Calculated properties

Within HSE06, a (010) slab of orthorhombic MnCr2TeO8 (space group Cmmm) (9.6 Å thick layer) (remark: not the ground state) is found to have an ionization energy of 7.55 eV.

The (110) surface of NiWO4 (space group P2/c) (7.1 Å film) was studied in LDA+U (remark: not the ground state), where its ionization energy equals 7.75 eV.

Within LDA, a (100) slab of orthorhombic LiFeN (space group Pmn21) (4.3 Å thick layer) (remark: doubtful) is found to have an ionization energy of 3.47 eV.

A (100) slab of tetragonal NpAsS (space group P4/nmm) (5.7 Å thick layer) was studied in MS1, where its ionization energy equals 3.95 eV.

Within optB88-vdW, a (11-20) slab of rhombohedral KScSe2 (space group R3m) (17.7 Å thick layer) is found to have an ionization energy of 4.51 eV.

A (001) slab of orthorhombic Sc2Te3 (scandium(III) telluride) (space group Fddd) (12.2 Å thick layer) was studied in HSE06, where its ionization energy equals 5.37 eV.

The (110) surface of GaAlNP (space group Pmc21) (6.1 Å film) was studied in r2SCAN, where its ionization energy equals 5.88 eV.

When SnSe (orthorhombic (GeS-type, Pnma)) is measured, the ionisation energy is 4.92 eV ((100) face, XPS secondary cut-off). Within MS2, a sheet of alpha-SnSe (space group Pnma) (2 layers) is found to have an ionization energy of 4.54 eV.

Within HSE06, the (010) surface of Na2HgF4 (space group C2/m) (6.8 Å film) is found to have an ionization energy of 7.89 eV.

Within MVS, the (100) surface of Cs2MgCl4 (space group I4/mmm) (10.1 Å film) is found to have an ionization energy of 6.11 eV.

A (0001) slab of hexagonal RbMo3Se3 (space group P63/m) (4.5 Å thick layer) was studied in HSE06, where its ionization energy equals 4.62 eV.

Within optB88-vdW, a (11-20) slab of rhombohedral CsLiTlBi (space group R3m) (7.3 Å thick layer) is found to have an ionization energy of 3.27 eV.

The (110) surface of Al2NP (space group Pmc21) (15.1 Å film) was studied in r2SCAN+D3(BJ)-ATM, where its ionization energy equals 5.39 eV.

A (110) slab of orthorhombic TlPS3 (space group Immm) (20.5 Å thick layer) was studied in HSE06, where its ionization energy equals 6.30 eV.

A (11-20) slab of trigonal HfZr2SiC4 (space group P3m1) (3.4 Å thick layer) was studied in r2SCAN, where its ionization energy equals 3.84 eV.

Within WC, the (11-20) surface of LuTlPo2 (space group R-3m) (6.6 Å film) is found to have an ionization energy of 4.02 eV.

Within PBEsol, a (001) slab of monoclinic VGe2O6 (space group C2/c) (5.2 Å thick layer) is found to have an ionization energy of 5.76 eV.

A (11-20) slab of rhombohedral Ge6SiC (space group R3m) (7.6 Å thick layer) was studied in PBEsol, where its ionization energy equals 4.68 eV.

Within PBEsol, a (100) slab of orthorhombic CsHO (space group Pnma) (8.8 Å thick layer) is found to have an ionization energy of 3.57 eV.

Within HSE12s, a nanosheet of monoclinic AsSe2 (space group C2/m) (N = 5 layers) is found to have an ionization energy of 5.40 eV.

A (110) slab of tetragonal ZnHfN2 (space group I-42d) (5.0 Å thick layer) was studied in EV93, where its ionization energy equals 3.28 eV.

Within HISS, a (010) slab of orthorhombic Cs2PdSb2 (space group Cmcm) (15.1 Å thick layer) is found to have an ionization energy of 2.66 eV.

A (0001) slab of hexagonal CaO (calcium oxide) (space group P63/mmc) (9.5 Å thick layer) was studied in PBEsol, where its ionization energy equals 4.45 eV.

A nanosheet of monoclinic TaMoReSe6 (space group Cm) (N = 3 layers) was studied in BEEF-vdW, where its ionization energy equals 5.31 eV.

Within r2SCAN, a sheet of Hf3S4Se2 is found to have an ionization energy of 6.35 eV.

A (010) slab of monoclinic Ag2CdGeSe3Te (space group Cm) (4.2 Å thick layer) was studied in LDA, where its ionization energy equals 5.73 eV.

A nanosheet of trigonal HfZr2S6 (space group P-31m) (N = 3 layers) was studied in rev-vdW-DF2, where its ionization energy equals 6.53 eV.

Within r2SCAN, a (110) slab of orthorhombic Cu2O3 (copper(III) oxide) (space group Fdd2) (14.9 Å thick layer) is found to have an ionization energy of 7.27 eV.

Within HLE16, the (100) surface of Rb2PtAs2 (space group Cmcm) (13.2 Å film) is found to have an ionization energy of 2.95 eV.

A (010) slab of monoclinic Mg6S5Se (space group C2/m) (16.6 Å thick layer) was studied in r2SCAN+D3(BJ), where its ionization energy equals 5.22 eV.

Within LDA, a (010) slab of monoclinic Pb6S2SeTe3 (space group C2/m) (13.2 Å thick layer) is found to have an ionization energy of 4.94 eV.

Within EV93, the (11-20) surface of SrZnO2 (space group R-3m) (3.8 Å film) is found to have an ionization energy of 4.83 eV.